Computed values

1. BaSbO2Cl (space group Cmcm): r²SCAN+D3(BJ)-ATM largest normal-mode wavenumber at the simulation cell's Brillouin-zone center 598.5 cm-1
2. Rh2AlB2 (space group I4/mmm): PBEsol mean density of states in a window of roughly ±0.2 eV centred on EF 0.356 states/eV per atom, Drude ħω_p (rms average over x, y and z) 4.305 eV, intraband plasma frequency ωp (E ∥ ab) 4.910 eV, Drude plasma energy ħω_p along the c axis 2.719 eV, ⟨ρλ⟩ (orientational average) 12.06 10⁻¹⁶ Ω m², ab-plane ρ × λ 9.168 10⁻¹⁶ Ω m²
3. B6Sb5P (space group P31m), +1.5% shear deformation between [11-20] and [0001]: r²SCAN avg. NN distance rNN 2.132 Å, minimum first-shell coordination distance d_min of P 1.984 Å, first-shell P bond distance (max.) 2.001 Å
4. Sr2AlBiO6 (space group I4/m): r²SCAN0 calculated lowest direct bandgap 3.559 eV
5. Y2LuInO (space group P4/mmm), at 15 GPa: r²SCAN length of lattice vector a 4.575 Å, unit-cell parameter c 4.446 Å, theoretical density 8.630 g/cm3, avg. NN distance rNN 2.442 Å, ⟨dNN⟩ (In site, 12-fold coordination) 3.205 Å
6. PbZnTe2 (space group P-4m2), cell parameters taken from HgZnTe2: PBEsol calculated band gap 0.00 eV
7. Ba4GeAs (space group P4/mmm): r²SCAN mean atomic volume 41.7 Å³/atom
8. GaAlAs2 (space group P3m1), +1.5% (0001) biaxial strain: r²SCAN softest optical mode frequency at q = 0 (negative if unstable) 69.33 cm-1, average lattice thermal conductivity at 300 K 40.58 W/(m·K), κph(300 K) perpendicular to the c axis 43.83 W/(m·K), average lattice thermal conductivity of the isotopically pure crystal at 300 K 41.44 W/(m·K) [lab value: unstrained Al0.5Ga0.5As (alloy, F-43m): thermal conductivity 11 W/(m K) (alloy)]
9. Y2Cu2GeSn (space group P-6m2), cell parameters taken from La2Cu2GeSn: SevenNet-l3i5 (machine-learned potential) softest optical mode frequency at q = 0 (negative if unstable) -55.48 cm-1
10. GeTiO4 (space group Cc), +2% (100) biaxial strain: PBEsol+DMFT max. long-lived d moment (PM state) 0.000 μ_B, largest equal-time local magnetic moment of any d shell 1.202 μ_B
11. Li3CoNi5Ge3 (space group Imm2): HISS calculated band gap 0.00 eV
12. FePd3 (space group R-3m): optPBE-vdW magnetization M 1.04 μ_B/atom [lab value: FePd3 (Cu3Au type, Pm-3m): saturation moment per atom 1.1 μB (atomically ordered, low temperature)]
13. triclinic CaGe2O5, +1% (100) biaxial strain: PBEsol mean atomic volume 11.5 Å³/atom [lab value: unstrained CaGe2O5 (P-1): volume 11.35 Å³/atom (diffraction)]
14. scandium oxide bromide (space group Pmmn): r²SCAN+D3(BJ) mean atomic volume 20.2 Å³/atom [lab value: volume 20.36 Å³/atom (293 K, diffraction)]
15. Ba2TeI2 (space group R-3m): optB88-vdW incompressibility 15 GPa
16. Ti2MnFeRu4 (space group I4/mmm): PET-OMat-S (machine-learned potential) mean atomic volume 13.9 Å³/atom